Simulation summary

Calculations on ScNbZr2F6 (#38) (at 6 GPa) with PBEsol0 yield a computed band gap of 0.00 eV.

With SevenNet-0 (machine-learned potential), we obtain for GeSi2N4 (#74) a lowest optical phonon at the zone centre (negative if imaginary) of 169.1 cm⁻¹.

Calculations on Ba3SrTa2O9 (#164) (+0.8% biaxial strain in the (11-20) plane) with PBEsol yield a volume of 15.5 Å³/atom. In the lab, unstrained Ba3SrTa2O9 (P63/mmc) shows a volume of 16.34 Å³/atom (diffraction).

With PET-MAD-S 1.6 (machine-learned potential), we obtain for FeNiB2 (#31) (+2.25% shear strain between [001] and [010]) an energy relative to the unstrained cell of 1.345 meV/atom and a shear stress of 2.571 GPa.

With LDA, we obtain for PbSnS2 (#31) a computed band gap of 0.97 eV. Measurements on PbSnS2 (Pnma) find an optical gap of 1.05 eV.

Calculations on RuPdSi4 (#123) with PET-OMat-S (machine-learned potential) yield an elastic constant C44 of 23.83 GPa.

Calculations on Sr2TiSnO6 (I4/m) with PBEsol yield a volume of 12.5 Å³/atom.

With revPBE, we obtain for a 2D sheet of ReSTe (remark: doubtful) a work function of 3.72 eV.

With rSCAN, we obtain for D019 V3Sn (#194) a density of states within about 0.2 eV of the Fermi level of 1.179 states/eV per atom.

With PBEsol, we obtain for ordered SrHf0.5Ti0.5O3 (#25) (+1.5% shear strain between [010] and [100]) a mean distance to the nearest neighbour of 2.087 Å, a shortest distance from O to its first shell of neighbours of 1.838 Å and a longest distance from O to its first shell of neighbours of 2.064 Å.

Calculations on Pb2ZrTiO6 (P4/mmm) with PBE yield a density of 7.957 g/cm³, a mean distance to the nearest neighbour of 2.173 Å, a lattice constant a of 5.746 Å, a lattice constant c of 4.106 Å and a mean distance from the Zr site to its 6 nearest neighbours of 2.083 Å.

With r2SCAN, we obtain for a 2D sheet of SnMgO2 (-3% uniaxial strain along a shortest lattice vector) (remark: doubtful) an electron affinity of 0.87 eV.

Calculations on WTiO4 (Pmmm) (+1.5% biaxial strain in the (100) plane) with r2SCAN yield a longest distance from W to its first shell of neighbours of 2.043 Å and a strain normal to the (100) plane of -1.316 %.

Calculations on Ti5CoAl10 (#99) with PET-OMat-S (machine-learned potential) yield a volume of 15.5 Å³/atom.

Calculations on Ta3Cr3N4 (#99) (on the lattice of Ta3W3N4) with LAK yield a density of states within about 0.2 eV of the Fermi level of 0.287 states/eV per atom, a spin polarisation near the Fermi level of -7.06 % and a largest spin moment on one atom of 3.285 μB.

With PET-OMat-S (machine-learned potential), we obtain for PbCdSeTe (R3m) a formation energy of -0.42 eV/atom.

Calculations on MnFeNi (#107) with PBE yield a magnetic moment of 0.00 μB/atom.

Calculations on ordered SnGe0.5Si1.5N4 (#6) (+0.75% biaxial strain in the (001) plane) with revPBE+D3(BJ) yield a computed band gap of 2.19 eV.

Calculations on YIn2GaO6 (#146) (on the lattice of ScIn2GaO6) with PBE yield a computed band gap of 2.37 eV.

With PW91, we obtain for Ru2N (#166) (+3.6% shear strain between [0001] and [1-100]) a density of states within about 0.2 eV of the Fermi level of 1.090 states/eV per atom, a mean Fermi velocity of 4.210 10⁵ m/s, an energy relative to the unstrained cell of 1.728 meV/atom and a shear stress of 1.369 GPa.

Calculations on ordered Ga0.5Al0.5As (#160) (on the lattice of GaAlP2) with PET-OMat-S (machine-learned potential) yield a lowest optical phonon at the zone centre (negative if imaginary) of 42.58 cm⁻¹.

With PBEsol, we obtain for TeMoO6 (#123) a volume of 13.6 Å³/atom.

Calculations on Bi3SbTe6 (#160) (-1.5% biaxial strain in the (0001) plane, other dimensions held) with r2SCAN yield a computed band gap of 0.58 eV.

Calculations on InGaAlSb3 (#156) with PBE yield a formation energy of -0.13 eV/atom.